Formula, Space group, measured, Theory, B_0 [GPa]
orthorhombic B3 Zr2, Cmcm, -, DFT-r2SCAN, 208
hexagonal C3 In1 Ti4, P63/mmc, -, DFT-r2SCAN, 176
rhombohedral ordered In1.5Al0.5S3, R3, -, DFT-r2SCAN, 87
trigonal Ba1 Cu2 Na1 Sb2, P-3m1, -, r2SCAN+rVV10, 38
tetragonal Mo3 Pb1 Tc4 Zr2, P4/mmm, -, DFT-PBEsol, 186
trigonal bismuth tellurobromide, P3m1, "bulk modulus = 22 GPa (ordered layered BiTeI-type, P3m1, powder, 300 K, high-pressure X-ray diffraction)", r2SCAN+rVV10, 22
orthorhombic Cd1 Sb3 Zn2, Pbca, -, DFT-r2SCAN, 51
cubic Ba6 O8 Zr1, Fm-3m, -, r2SCAN+rVV10, 83
Sn4Se3S, R-3m, -, r2SCAN+rVV10, 28
Mg19Zn8N18, I4/mmm, -, DFT-r2SCAN, 91
Ti4CN3, R-3m, -, DFT-r2SCAN, 288
orthorhombic cuprous oxide, Cmce, "Cu2O (cuprite, Pn-3m): bulk modulus = 110 GPa (300 K, adiabatic)", r2SCAN+U, 77
HgGa2O4, Fd-3m, -, DFT-r2SCAN, 176
orthorhombic Ba1 Bi1 Cu1 Se3, Pnma, -, DFT-r2SCAN, 43
orthorhombic perovskite cesium lead chloride, -, "bulk modulus = 19 GPa (orthorhombic perovskite, 300 K, high-pressure synchrotron powder XRD)", r2SCAN+rVV10, 24
6R-CaSi2, R-3m, -, r2SCAN+rVV10, 68
tetragonal Al2 Fe1 Si1, P42/mnm, -, DFT-r2SCAN, 125
rhombohedral Mg7 N16 Ti9, R-3m, -, DFT-r2SCAN, 228
WPt, Pmma, -, r2SCAN+rVV10, 332
monoclinic hafnium tungstate, C2/c, "HfW2O8 (α, P213): bulk modulus = 69 GPa (298 K)", r2SCAN+rVV10, 121
rhombohedral Ge3 Ni2 O8, R-3m, -, r2SCAN+U, 132
tetragonal F2 H1 K1 Mg1, P4/mmm, -, r2SCAN+rVV10, 63
monoclinic Al2 Cs1 F9 Mg1, C2/c, -, DFT-r2SCAN, 68
rhombohedral C2 Hf1 Li2 O2 Sc2, R-3m, -, DFT-r2SCAN, 156
tetragonal Cd2 Cu1 Ga1 Te4, I-4, -, r2SCAN+rVV10, 49
tetragonal Fe10 Mn1 Sb10 Ta9, P-4m2, -, DFT-r2SCAN, 174
cubic Al1 Be15 C8, F-43m, -, DFT-r2SCAN, 201
B1 lanthanum phosphide, -, bulk modulus = 67 GPa, DFT-r2SCAN, 76
triclinic Ge1 O13 Sn2 Ta4, P1, -, DFT-PBEsol, 107
Sc4SbTe3, Pm-3m, -, DFT-r2SCAN, 69
tetragonal lithium telluride, P4/nmm, -, DFT-r2SCAN, 26
orthorhombic Al1 N1 O2 Si1, Pca21, -, DFT-r2SCAN, 109